MoW₃S₂Se₆, 2D form by PBE -> electron effective mass m* 0.51 mₑ
HfZrTi2Si2Ge2 [Pm], -1% biaxial strain in the (100) plane by r²SCAN -> lattice parameter along the a axis 6.872 Å, lattice constant b 3.721 Å, c 10.28 Å, volumetric mass density 7.162 g/cm³, mean nearest-neighbour (NN) spacing 2.559 Å, smallest first-neighbour distance of titanium 2.564 Å
CuCo2S4 [Fd-3m] by PBEsol -> V/N 14 A^3/atom; vs experiment: volume = 15.14 Å³/atom (diffraction)
LiAsO₂ (lithium metaarsenite) [R3̄m, rhombohedral] by PBE -> lowest zone-center optical phonon frequency (negative if imaginary) -228.9 cm^-1, average electronic part of the relative permittivity 6.479
Gd2MnIn2Ga6 [P4/mmm] by PBE+U -> lattice parameter along the a axis 4.487 Å, c 11.23 Å
GaAlN2 [P3m1], -0.5% biaxial strain in the (0001) plane by BLYP -> strain-induced change in total energy 0.810 meV per atom, ⟨σ_∥⟩ (tension positive) -2.129 GPa
WSi [P-6m2] by WC+SOC -> density of electronic states g(E) within roughly 0.2 eV on either side of the Fermi level 0.321 states/eV per atom, ⟨v_F⟩ 4.588 10⁵ m/s
Mo₂S₃Te [P6̄m2, hexagonal], -1% equibiaxial strain in (0001) by LDA -> strain-induced change in total energy 2.754 meV per atom, ⟨σ_∥⟩ (tension positive) -2.421 GPa
BaCaCu2O4 [Amm2], at 4 GPa by PBE -> density of electronic states g(E) within roughly 0.2 eV on either side of the Fermi level 0.190 states/eV per atom
NaPtGe₃ [I4mm, tetragonal], at the lattice parameters of SrPtGe₃ by PBEsol -> mean nearest-neighbour (NN) spacing 2.642 Å, mean Na-site bond distance (CN = 17) 3.402 Å
ScGa₂AlN₄ [P3m1, trigonal], under an applied pressure of 16 GPa by PBE -> relative volume variation -7.947 %
Zn₆SeTe₅ [P3m1, trigonal], under uniaxial strain of +1% in the [11̄00] direction by PET-OMAD-S+D3(BJ) (machine-learned potential) -> V/N 26 A^3/atom
AsI₃ (arsenic triiodide) [R3̄, rhombohedral], under uniaxial strain of -1% in the [11̄00] direction by LDA (remark: doubtful) -> hole effective mass m_h* harmonically averaged over directions 1.076 mₑ
Ru2Rh [C2/c], +2.4% uniaxial strain along [001] by LAK -> density of electronic states g(E) within roughly 0.2 eV on either side of the Fermi level 0.856 states/eV per atom
WMoSe₄ [P6̄m2, hexagonal] by GFN1-xTB (tight binding) -> V/N 19 A^3/atom
α-Ga2O3 [R-3c], -2.4% uniaxial strain along [11-20] by vdW-DF-cx -> electron effective mass m* 0.23 mₑ; vs experiment: Ga2O3 (alpha (corundum, rhombohedral), R-3c): electron mass = 0.316 m_e (film, along c, infrared ellipsometry)
Ti₄GeSi [P6̄m2, hexagonal] by PET-OMat-S (machine-learned potential) -> formation energy -0.6 eV atom⁻¹
In7PAs3Sb3 [Imm2], -3% biaxial strain in the (001) plane, other dimensions held by PBE -> mean nearest-neighbour (NN) spacing 2.665 Å, smallest first-neighbour distance of arsenic 2.647 Å, longest center-to-vertex distance in the As coordination polyhedron 2.652 Å
HfZr₂TiO₈ [I4̄2m, tetragonal], under uniaxial strain of +1.6% in the [001] direction by PBE -> lattice parameter along the a axis 5.052 Å, c 10.70 Å, volumetric mass density 6.527 g/cm³, mean nearest-neighbour (NN) spacing 1.985 Å, smallest first-neighbour distance of titanium 1.860 Å, longest center-to-vertex distance in the Ti coordination polyhedron 1.860 Å
InScO3 [R32] by MACE-MPA-0 (machine-learned potential) -> lowest zone-center optical phonon frequency (negative if imaginary) 147.2 cm^-1
Ge₃As₄ [P4̄3m, cubic] by r2SCAN+SOC -> computed energy gap 0.4 eV
TaNbS₅ [Amm2, orthorhombic] by PBEsol -> formation energy -0.6 eV atom⁻¹
LiBGeO₄ [I4̄, tetragonal], -1.2% equibiaxial strain in (001) by PBEsol -> V/N 10 A^3/atom; vs experiment: unstrained LiBGeO4 (I-4): volume = 9.99 Å³/atom (diffraction)
Fe₃Co₂Ni₇ [Amm2, orthorhombic], under uniaxial strain of +1% in the [001] direction by PBEsol -> net spin moment 1.3 Bohr magnetons per atom
GaBSb₂ [P6̄m2, hexagonal] by LDA -> ⟨v_F⟩ 3.864 10⁵ m/s
Nd₂CoO₄ [I4/mmm, tetragonal] by MACE-MPA-0 (machine-learned potential) -> V/N 13 A^3/atom
TaW2ReSe8 [Pmm2], +1.6% uniaxial strain along [001] by r2SCAN+rVV10 -> density of electronic states g(E) within roughly 0.4 eV on either side of the Fermi level 0.327 states/eV per atom, spin polarization around the Fermi energy 12.01 %, maximum spin magnetic moment on a single atom 0.434 μB
ScSbSeTe₂, 2D form by PBEsol -> hole effective mass m_h* harmonically averaged over directions 0.377 mₑ
Sc₂ZrAs₂Se₂ [Pmmm, orthorhombic], +1% equibiaxial strain in (001) by PET-OMAD-S (machine-learned potential) -> V/N 22 A^3/atom
MoSi4C5 [P3m1], +1.5% uniaxial strain along [0001] by PBEsol -> average transverse strain -0.229 %
La₄N₂Te₃ [Pnnm, orthorhombic] by PBE -> formation energy -1.6 eV atom⁻¹
Fe5CoB6 [Amm2] by PET-OMat-S (machine-learned potential) -> V/N 8 A^3/atom